DFT results

Within HSE06@PBE, fluorite CdF2 (Fm-3m) (+2.4% biaxial strain in the (001) plane) is found to have a computed lowest direct bandgap of 5.482 eV. In experiments on unstrained CdF2 (Fm-3m), the smallest direct gap is 8.7 eV.
zinc-blende beryllium monosulfide (F-43m) (at 6 GPa) was studied in DFT (PBEsol), where its computed lowest direct bandgap equals 5.540 eV.
Within HSE06@PBE, MgHgS2 (P-4m2) (-1% biaxial strain in the (001) plane) is found to have a computed lowest direct bandgap of 2.127 eV.
zinc monoselenide (-1.6% biaxial strain in the (001) plane) was studied in HSE06@PBE, where its computed lowest direct bandgap equals 2.403 eV. Experiment gives ZnSe (F-43m) a band gap of 2.7 eV (p-type).
tetragonal MgHg2Te3 (I-4m2) (on the lattice of MgCd2Te3) was studied in HSE06@PBE, where its computed lowest direct bandgap equals 0.931 eV.
trigonal In2AlN3 (P-3m1) (+2.4% uniaxial strain along [0001]) was studied in HSE06@PBE, where its computed lowest direct bandgap equals 1.904 eV.
cubic sodium monoxide (Fm-3m) was studied in DFT (PBEsol), where its computed lowest direct bandgap equals 1.996 eV.
BaMg2Sb2 (P-3m1) (at 4.5 GPa) was studied in HSE06@PBE, where its computed lowest direct bandgap equals 2.106 eV.